Simulation summary

* Si5C3 (R3m), +1% uniaxial strain along [0001]: Tersoff (force field) (remark: without LO-TO splitting) highest zone-center phonon 1158 cm-1
* WRh4Al3 (P4/mmm): PBEsol bulk modulus 238 GPa
* Na2TiO3 (Imm2): PBEsol volume 11.8 Å³/atom
* PtAu2Zn (Cmm2): HSE06 density of states within about 0.4 eV of the Fermi level 0.243 states/eV per atom
* PbPtO4 (I4_1md): SevenNet-l3i5 (machine-learned potential) (remark: without LO-TO splitting) highest zone-center phonon 619 cm-1
* FrRb2TaO4 (I-42m): LDA (remark: doubtful) hole mass (harmonic mean over directions) 5.174 m_e
* CuGaSe2 (Pm), at 0.5 GPa: rVV10 lattice constant a 4.029 Å, lattice constant b 3.989 Å, lattice constant c 5.439 Å, density 5.534 g/cm³, mean distance to the nearest neighbour 2.489 Å, mean distance from the Ga site to its 8 nearest neighbours 2.694 Å [lab value: CuGaSe2 (chalcopyrite, I-42d) at ambient pressure: density = 5.56 g/cm³]
* GaN (P42/mnm): TASK calculated band gap 3.04 eV [lab value: GaN (2H, P63mc): band gap = 3.39 eV (300 K)]
* MgCd7C4 (P-43m): HSE06 density of states within about 0.4 eV of the Fermi level 0.057 states/eV per atom, highest zone-centre vibration of the computed cell 427.7 cm⁻¹
* SnMoSe4 (Cm): rVV10 density of states within about 0.2 eV of the Fermi level 0.495 states/eV per atom, shear modulus (Hill average) 15.05 GPa, Young's modulus (Hill average) 39.69 GPa, Poisson's ratio (Hill average) 0.318
* lithium thioindate (Pmn2_1): PET-OMAD-S (machine-learned potential) volume 22.5 Å³/atom [lab value: LiInS2 (Pna21): volume = 22.43 Å³/atom (diffraction)]
* TiIrGe (P-6m2), -1.5% uniaxial strain along [0001]: HSE06 density of states within about 0.2 eV of the Fermi level 0.453 states/eV per atom, mean Fermi velocity 6.159 10⁵ m/s, energy relative to the unstrained cell 3.036 meV/atom, uniaxial stress, positive in tension -5.326 GPa